[GGA-PBE] Ta2O5 (space group Cmmm): volume = 14 Å³ per atom [expt.: Ta2O5 (Pmmm): volume 12.73 Å³/atom (diffraction)]
[MACE-MPA-0+D3(BJ) (machine-learned potential)] In2Ge4O11 (space group P-1) (remark: without LO-TO splitting): highest zone-center phonon frequency = 918 cm⁻¹
[r²SCAN] Sc5InAlN7 (space group Cm), (001)-plane biaxial strain: -2.4%, cell clamped out of plane: mean distance to the nearest neighbour = 2.152 Å, shortest distance from Al to its first shell of neighbours = 2.116 Å, longest distance from Al to its first shell of neighbours = 2.128 Å
[GGA-PBE] Ge3C (space group P3m1), -0.8% biaxial strain in the (0001) plane (remark: doubtful): mean Fermi velocity = 4.619 10⁵ m/s
[PET-OMat-S (machine-learned potential)] Hf2Zr2NbN5 (space group I4/mmm) (remark: without LO-TO splitting): highest zone-center phonon frequency = 554 cm⁻¹
[PBE+D3(BJ)] Ga3B3N5As (space group P3m1): lattice constant a = 2.801 Å, lattice constant c = 17.57 Å, density = 5.374 g/cm³, mean distance to the nearest neighbour = 1.747 Å, shortest distance from As to its first shell of neighbours = 2.453 Å, longest distance from As to its first shell of neighbours = 2.453 Å
[r²SCAN] V2H (space group I41/amd), -1% biaxial strain in the (001) plane: strain normal to the (001) plane = 0.665 %
[PW91] PbAl2ZrO6 (space group P4/mmm): computed band gap = 1.9 eV
[GGA-PBEsol] antifluorite Mg2Sn (space group Fm-3m): volume = 26 Å³ per atom [expt.: volume 25.80 Å³/atom (diffraction)]
[Stillinger-Weber (force field)] ordered Zn0.5Hg0.5Se0.25Te0.75 (space group Cm) (remark: without LO-TO splitting): highest zone-center phonon frequency = 292 cm⁻¹
[GLLB-SC] GeSiN2O (space group P2_1), (100)-plane biaxial strain: +3%, cell clamped out of plane: mean electron effective mass = 0.41 electron masses
[GGA-PBEsol] PtNiAs (space group P4/nmm): volume = 14 Å³ per atom
[DFT-LDA] In2Ga2P3As (space group Pmm2), +2% uniaxial strain along [100], other dimensions held: mean electron effective mass = 0.04 electron masses
[GGA-PBE] Mg2TiGeO6 (space group R3), (0001) in-plane biaxial strain of +1%: mean electron effective mass = 1.33 electron masses
[GGA-PBE] ZnIn2 (space group I4/mcm), uniaxial strain ε = +1.6% along [001]: mean transverse strain = -0.410 %
[GGA-PBE] Pt2Bi (space group P4/nmm): density = 16.54 g/cm³, mean distance to the nearest neighbour = 2.830 Å, lattice constant a = 4.016 Å, lattice constant c = 7.460 Å, mean distance from the Bi site to its 9 nearest neighbours = 3.071 Å